Simulation summary

Task: estimate the GGA-PBEsol result for NbRu (space group P4/mmm) (+1% uniaxial strain along [110]).
Answer: volume 15.5 Å³ per atom
Experimentally, unstrained NbRu (P4/mmm) has a volume of 15.88 Å³/atom (diffraction).

Q: What does GGA-PBEsol give for Na2TaNbO6 (space group R3)?
A: The mean electron mass is 0.61 electron masses.

Task: estimate the GGA-PBE result for tetragonal Ti4Co5Pt (space group P4/mmm).
Answer: energy of formation -0.34 eV per atom

Task: estimate the PET-OMat-S+D3(BJ) (machine-learned potential) result for orthorhombic Pb3ZrTi2O9 (space group Pmm2) (-3% biaxial strain parallel to (010)).
Answer: energy relative to the unstrained cell 14.31 meV/atom and mean in-plane stress, positive in tension -6.143 GPa

Q: What does PET-OMat-S (machine-learned potential) give for monoclinic In2Ga8As5Sb5 (space group Cm) (-1% biaxial strain parallel to (001))?
A: The energy relative to the unstrained cell is 1.714 meV/atom and the mean in-plane stress, positive in tension is -0.987 GPa.

Q: What does GGA-PBE give for Zr2MnCoSe2 (space group R3m) (-2% biaxial strain in the (0001) plane)?
A: The volume is 16.5 Å³ per atom.

Task: estimate the GGA-PBE result for trigonal CdHgTe2 (space group P3m1) (uniaxial [11-20] strain of -0.5%).
Answer: lowest optical phonon at the zone centre (negative if imaginary) 20.66 cm⁻¹

Task: estimate the vdW-DF result for orthorhombic HfSnO4 (space group Cmmm) (uniaxial [001] strain of +1%).
Answer: energy relative to the unstrained cell 1.204 meV/atom and uniaxial stress, positive in tension 2.971 GPa

Task: estimate the GGA-PBE result for cubic Mn6Rh6NiGa2 (space group Fd-3m).
Answer: largest spin moment on one atom 3.530 μB

Q: What does PBE+D3(BJ) give for hexagonal TaSTe (space group P-6m2)?
A: The density is 8.796 g/cm³, the mean distance to the nearest neighbour is 2.639 Å, the lattice constant a is 3.373 Å, the lattice constant c is 13.06 Å and the mean distance from the Ta site to its 6 nearest neighbours is 2.639 Å.

Task: estimate the LDA result for rhombohedral Ta3Nb3Sn2 (space group R32) (at the lattice parameters of Ta3Nb3Ge2).
Answer: density of states within about 0.2 eV of the Fermi level 1.251 states/eV per atom

Q: What does r²SCAN give for LiCr3O8 (space group Pnnm) (remark: not the ground state)?
A: The largest spin moment on one atom is 2.302 μB.

Task: estimate the LDA result for wurtzite AlN (space group P63mc) (-1.6% biaxial strain parallel to (0001)).
Answer: volume 10.0 Å³ per atom
Measurements on unstrained AlN (P63mc) find a volume of 10.43 Å³/atom (diffraction).

Task: estimate the GGA-PBEsol result for n = 3 Ruddlesden–Popper Sr4Ti3O10 (uniaxial [100] strain of +1.6%).
Answer: mean electron mass 0.60 electron masses

Q: What does r²SCAN give for tetragonal Ca2AlNbO6 (space group P4/mmm) (at the lattice parameters of Sr2AlNbO6)?
A: The calculated smallest direct gap is 2.029 eV.

Q: What does r²SCAN give for tetragonal YGe2NbO8 (space group I-4)?
A: The mean electron mass is 2.22 electron masses.

Task: estimate the HSE06@PBE result for AgInAsCl (space group I212121) (-1% biaxial strain in the (001) plane).
Answer: calculated band gap 0.82 eV

Q: What does LDA give for hexagonal PdPtSi (space group P-62m) (at the lattice parameters of PdNiSi)?
A: The density of states within about 0.2 eV of the Fermi level is 0.149 states/eV per atom.

Task: estimate the PBEsol+D3 result for RbSO2F (space group P21/m) (+1% biaxial strain in the (001) plane) (remark: doubtful).
Answer: mean electron mass 1.97 electron masses

Q: What does LDA give for wurtzite InN (space group P63mc)?
A: The bulk modulus is 148 GPa.
Experiment gives InN (P63mc) a bulk modulus of 126 GPa (wurtzite).

Task: estimate the MEAM (force field) result for rhombohedral CSi3 (space group R3m) (-1.2% biaxial strain parallel to (0001)).
Answer: volume 15.0 Å³ per atom

Task: estimate the GGA-PBE result for α-NaAlO2 (-1.2% biaxial strain parallel to (0001)) (remark: doubtful).
Answer: hole mass (harmonic mean over directions) 1.043 m_e

Task: estimate the PET-OMat-S (machine-learned potential) result for hexagonal Fe2SbTe (space group P-6m2) (uniaxial [0001] strain of +0.8%).
Answer: volume 18.3 Å³ per atom

Task: estimate the SevenNet-0 (machine-learned potential) result for trigonal ZrHfMo4N6 (space group P-3m1).
Answer: elastic constant C44 95.00 GPa